First-principles data

- CuAu-ordered GaAlAs2 [P-4m2]: DFT-PBE maximum phonon frequency at Γ (simulation cell) 360.8 cm-1
- MgZnSSe [P3m1], neutral Zn vacancy (V_Zn), 36-atom supercell: DFT-PBEsol average outward relaxation of the first-neighbor shell around the defect 0.017 Å, maximum displacement of a host atom from its unrelaxed position 0.360 Å
- ZrGa₃ [I4/mmm]: DFT (LDA) DOS within ~0.2 eV of E_F 0.271 states/eV per atom, average Fermi velocity 7.450 10⁵ m/s
- LiSbSe₂ [Cm], (010)-oriented surface, 11.4 Å thin film: DFT (r2SCAN) (remark: doubtful: it includes the strain energy of another functional's geometry) surface energy σ 0.15 J/m²
- HfTiW₂O₈ [P1]: DFT (r2SCAN) density 9.498 g/cc, average nearest-neighbor distance 2.020 Å, unit-cell edge length a 4.961 Å, lattice constant b 4.982 Å, c 5.225 Å, average distance between Hf and its 7 nearest neighbours 2.116 Å
- SiSSe [Pc]: DFT (LDA) ΔE_f -0.55 eV/atom
- yttrium monoaluminate (YAlO₃), (11-20)-oriented slab, ~11 Å thick, indexed on the ordered crystal's axes, outermost O replaced by Se: HSE06@PBE calculated bandgap energy 3.88 eV
- Mg₄I₃Br₅, freestanding sheet: HSE06@PBE calculated largest gap near E_F 5.009 eV, calculated HOMO-LUMO gap 5.009 eV
- yttrium sesquioxide (Y₂O₃) [R-3c], (0001)-oriented surface, 10.1 Å thin film: DFT (LDA) ionization potential (IP) 3.90 eV
- SnGeSe₂ [P2₁/m]: rev-vdW-DF2 volume 25.6 Å³/atom
- Ge₄Si [C2/m], (100)-oriented surface, 17.1 Å thick hydrogen-passivated film: DFT (LDA) calculated bandgap energy 0.69 eV; vs measured: bulk Ge0.8Si0.2 (diamond, random alloy, Fd-3m): band gap = 0.85 eV (300 K)
- chalcopyrite CuInS2 [I-42d], Ni substituting for Cu, 1 in 8: DFT-PBE substitution energy E_sub 0.57 eV
- MnZnO₂ [P-6m2], (11-20)-oriented surface, 7.1 Å thin film: MACE-MPA-0 (machine-learned potential) (remark: not the ground state) surface energy σ 0.85 J/m²
- TiSnO4 [I-4m2], (100) surface, 7.7 Å film: rigid-ion Morse (force field) surface energy σ 1.67 J/m²
- ruthenium diboride (RuB₂) [Pmmn], neutral Ru vacancy (V_Ru), 24-atom supercell: LAK DOS within ~0.4 eV of E_F 0.231 states/eV per atom
- aluminium nitride (AlN), (11-20)-oriented surface, 4.7 Å thin film: PET-OMat-S (machine-learned potential) surface energy σ 2.31 J/m²
- HfMoN₂ [P-6m2], neutral N vacancy (V_N) (next to 3 Hf and 2 Mo), 32 atoms per supercell, pure elements as reference: DFT-PBEsol energy of formation 2.10 eV
- InGa2Al2N5 [R3m], neutral N vacancy (site 3 of 5), 30-atom cell: DFT-PBEsol average outward relaxation of the first-neighbor shell around the defect -0.034 Å, maximum displacement of a host atom from its unrelaxed position 0.039 Å
- WMoTe₂S₂, freestanding sheet: rSCAN E_vac − E_F 4.98 eV
- HfNbN₂ [Pmma], neutral Nb vacancy (V_Nb), 32-atom supercell: DFT (LDA) DOS within ~0.4 eV of E_F 0.390 states/eV per atom
- Au₃Bi [Pmmn], (100)-oriented surface, 4.6 Å thin film: MS2 E_vac − E_F 5.12 eV
- cerussite (lead(II) carbonate) [Pnma], (001)-oriented surface, 12.8 Å thin film: DFT-PBE electron affinity χ 2.65 eV
- Sr₄HfTiNb₂O₁₂ [I4/mmm]: WC calculated bandgap energy 0.00 eV
- CrTaO4 [Pmn21], (100) surface, 4.5 Å film: DFT-PBEsol ionization potential (IP) 5.33 eV
- hcp elemental manganese [P6₃/mmc], (0001)-oriented surface, 12.0 Å thin film: DFT-PBE (remark: doubtful) surface energy σ 2.66 J/m²
- SnSi₅Ge₆ [Pm], neutral Ge vacancy (V_Ge) (site 1 of 6), 24 atoms per supercell, pure elements as reference: SevenNet-l3i5 (machine-learned potential) energy of formation 2.54 eV
- germanium (Ge), (111)-oriented surface, 9.9 Å thick hydrogen-passivated film: DFT (r2SCAN) (remark: doubtful: it includes the strain energy of another functional's geometry) γ (relative to bulk and molecular H₂) 0.313 J/m²
- LiNaS [F-43m]: DFT (LDA) maximum phonon frequency at Γ (simulation cell) 369.2 cm-1
- TaNbC2 [P-6m2]: DFT-PBE unit-cell edge length a 3.055 Å, c 5.749 Å, density 10.65 g/cc, average nearest-neighbor distance 2.273 Å, minimum atomic pair distance r_min 2.270 Å
- Nb [Im-3m], (001) surface, 9.9 Å film: rev-vdW-DF2 DOS within ~0.2 eV of E_F 1.062 states/eV per atom
- plumbous fluoride (PbF₂) [Fm-3m], (111)-oriented surface, 6.9 Å thin film: HSE06@PBE ionization potential (IP) 7.77 eV
- Si₆GeC₅ [P31m], neutral Si vacancy (V_Si) (site 1 of 3), 36 atoms per supercell, pure elements as reference: DFT-PBE energy of formation 2.80 eV